DFT results

## BN [F-43m], +2% uniaxial strain along [001]
r2SCAN+D3(BJ) results
low-frequency dielectric constant: 7.0
expt.: unstrained BN (cubic, F-43m): static permittivity = 7.1 (300 K, IR reflectivity)

## TaNbCo4Al6 [I4/mmm]
PBEsol results
remark: without LO-TO splitting
highest Γ-point phonon frequency: 394 cm-1

## ordered In<sub>0.2</sub>Al<sub>0.8</sub>N [Imm2], biaxially strained by -1% in the (001) plane
HSE06 results
calculated band gap: 3.42 eV
expt.: In0.2Al0.8N (alloy, P63mc): band gap = 4.44 eV (film, in the basal plane, 300 K, spectroscopic ellipsometry)

## GeBi4Te7 [P-3m1], -1.6% uniaxial strain along [11-20]
rVV10 results
remark: without LO-TO splitting
highest Γ-point phonon frequency: 140 cm-1